Simulation summary

| Compound | Symmetry | Case | Theory | Remark | Result | expt. |
|---|---|---|---|---|---|---|
| CdMoF₆ | R-3 | - | PBEsol | - | lattice constant a 5.387 Å; lattice constant c 14.71 Å; density 4.345 g/cm³; mean distance to the nearest neighbour 1.988 Å | - |
| Ga₃Al₃P₄Sb₂ | P3m1 | - | PET-OMAD-S (machine-learned potential) | - | bulk modulus 67 GPa | - |
| La₂NiO₄ | I4/mmm | under biaxial strain of -1% in the (001) plane | r2SCAN | - | volume 13 Å³ per atom | unstrained La2NiO4 (I4/mmm): volume = 13.61 Å³/atom (diffraction) |
| CdMnSe₂ | Cm | - | r2SCAN | - | net magnetic moment 0.0 μB per atom | - |
| ScFeO₃ | P4mm | - | MGGAC | - | net magnetic moment 0.0 μB per atom | - |
| N2O | Pnma | at 2 GPa | GAM | doubtful | hole mass (harmonic mean over directions) 4.886 m_e | - |
| FeSn₂TaO₈ | Immm | - | HSEsol | not the ground state | net magnetic moment 0.4 μB per atom | - |
| ScB₄P₅ | I-4 | - | HSE06 | - | calculated smallest direct gap 2.368 eV; hole mass (harmonic mean over directions) 0.616 m_e | - |
| Hf6Zn7 | R-3m | - | r2SCAN | - | volume 17 Å³ per atom | - |
| Al₂Ge₂Te₇ | C2/m | - | PET-OMat-S (machine-learned potential) | - | formation energy -0.1 eV per atom | - |
| V2Ga | Cmcm | - | PET-MAD-S 1.6 (machine-learned potential) | - | volume 14 Å³ per atom | - |
| In₇P₃As₃Sb | Imm2 | - | AM05 | - | calculated band gap 0.0 eV | - |
| PtGa | R-3m | - | HSE06 | - | density of states within about 0.2 eV of the Fermi level 0.278 states/eV per atom; mean Fermi velocity 10.81 10⁵ m/s | - |
| zinc antimonate | P-31m | - | HSE06 | doubtful: it includes the strain energy of another functional's geometry | formation energy -1.4 eV per atom | - |
| C₁₈H₁₀F₂N₂O₄ | P-1 | external pressure of 2 GPa | HSE06+D3(BJ) | - | density of states within about 0.4 eV of the Fermi level 0.069 states/eV per atom | - |
| CaFeNiSi₂ | I-4m2 | under biaxial strain of -1% in the (001) plane | r2SCAN | - | energy relative to the unstrained cell 2.582 meV/atom; mean in-plane stress, positive in tension -2.765 GPa | - |
| ordered CsBaP₀.₅As₀.₅ | P4mm | - | LAK | - | formation energy -0.8 eV per atom | - |
| WPBi | I4/mmm | - | r2SCAN+rVV10 | - | volume 20 Å³ per atom | - |
| La₂Cr₂CSi₂ | I4/mmm | - | HSE06 | - | volume 19 Å³ per atom | - |
| Y₃Pd₂In₃ | P-62m | under biaxial strain of -0.8% in the (0001) plane | HSEsol | - | volume 23 Å³ per atom | - |
| MoIr3Pt4 | I4/mmm | - | PET-OMat-S (machine-learned potential) | - | shear modulus (Hill average) 118.1 GPa; Young's modulus (Hill average) 310.6 GPa; elastic constant C11 423.7 GPa; elastic constant C12 201.3 GPa; elastic constant C13 228.3 GPa; elastic constant C33 354.3 GPa | - |
| C₅H₅BrClN | Pca2₁ | external pressure of 2 GPa | r2SCAN+D3(BJ) | doubtful | hole mass (harmonic mean over directions) 3.207 m_e | - |
| COTe | R3m | at 1 GPa | HSE06+D3 | - | calculated band gap 3.5 eV | - |
| TlCuGa₂Te₄ | I-42m | - | HSE06 | - | calculated band gap 0.0 eV | - |